With the study of a defect (r2SCAN, against HSE06's band edges), we obtain for an interstitial Ag atom in Hf3GeO8 [#121] a defect's formation energy in mid-gap, under the growth that favours it of 5.70 eV and an interstitial's formation energy in mid-gap, from its element of 5.70 eV.
With HSEsol, we obtain for Zn8RhSi7Sb16 [#82] a volume of 26.6 Å³/atom.
Calculations on Ge4SiSe6 [#9] with HSE06 yield a theoretical band gap of 1.69 eV.
Calculations on Ni4PrB [#191] with r2SCAN yield a shear modulus of 76 GPa and a Young's modulus of 196 GPa.
Calculations on CaSnO3 [C2/m] with HSE06 yield a theoretical band gap of 4.34 eV. In the lab, CaSnO3 (perovskite, Pnma) shows an optical gap of 4.44 eV.
Calculations on Zn2GeON2 [#186] with r2SCAN yield a density of 5.97 g/cm³, an energy above competing phases of 2 meV/atom and a cohesive energy of 3.97 eV/atom.
Calculations on Ag2SiO3 (silver metasilicate) [#19] with r2SCAN yield a volume of 13.4 Å³/atom. Experiment gives it a volume of 13.35 Å³/atom (diffraction).
With HSE06, we obtain for Bi4MnSi5O18 [Pm] a theoretical band gap of 2.66 eV.
Calculations on Sn3GeO5 [#4] with r2SCAN yield a depth of the self-trapped electron's level of 1.06 eV and an electron self-trapping energy of 0.05 eV.
Calculations on the (101) facet of AgNiLa [#62] (no spin) with r2SCAN yield a work function of 2.71 eV.
Calculations on Sn8Cd3Be4CuP16 [#82] with r2SCAN yield a formation energy of -0.19 eV/atom.
With r2SCAN+rVV10, we obtain for SnCdSbP [#9] a shear modulus of 25 GPa and a Young's modulus of 65 GPa.
With r2SCAN, we obtain for the (101) surface of VMo12Si23 [P1] a surface energy of 1.98 J/m2.
Calculations on Y2ScN3 [P-3m1] with DD-r2SCANH with spin-orbit coupling yield a theoretical band gap of 1.01 eV.
With r2SCAN, we obtain for the (10-11) facet of Mn6HoGe6 [#191] a surface energy of 1.38 J/m2.
Calculations on the (103) surface of ZrPd2Si2 [I4/mmm] with r2SCAN yield a surface energy of 1.45 J/m2.